Calculated properties

Re2Si (space group I4/mmm); PET-OMAD-S (machine-learned potential); Hill shear modulus: 137.0 GPa; aggregate Young's modulus Y (VRH): 356.7 GPa; elastic modulus C11: 451.5 GPa; elastic modulus C12: 231.9 GPa; elastic modulus C13: 235.2 GPa; elastic modulus C33: 401.1 GPa
tetragonal MgCuBiBr (space group P4/mmm); PBE; cell volume per atom: 24.8 Å3/atom
ZrPtAs2Cl2 (space group P2/m), at 3 GPa; r2SCAN+D3(BJ); density of electronic states g(E) within roughly 0.2 eV on either side of the Fermi level: 0.351 states/eV per atom
rhombohedral GeSi5C5Sn (space group R3), ε_biax = +2% in the (0001) plane, all other strains zero; MS2; hole conductivity effective mass (directional harmonic mean): 0.624 m0; energy difference ΔE with respect to the unstrained lattice: 14.15 meV per atom; mean in-plane stress σ_∥ (positive = tensile): 8.919 GPa
B3 AlP; HSE06; calculated minimum direct band gap: 4.181 eV [measured: smallest direct gap 3.62 eV (zincblende, 298 K)]
WC-type MoP; PET-OMAD-S (machine-learned potential) (remark: without LO-TO splitting); maximum zone-center phonon frequency (no LO-TO splitting): 401 cm⁻¹ [measured: highest zone-centre phonon 409 cm⁻¹ (single crystal, Raman at room temperature)]
tetragonal ordered In0.75Ga0.25S (space group I-42m); r2SCAN; calculated band-gap energy: 0.38 eV
Li2W2O7 (space group P-1), +2% biaxial strain in the (001) plane, other dimensions held; r2SCAN (remark: doubtful); hole conductivity effective mass (directional harmonic mean): 5.446 m0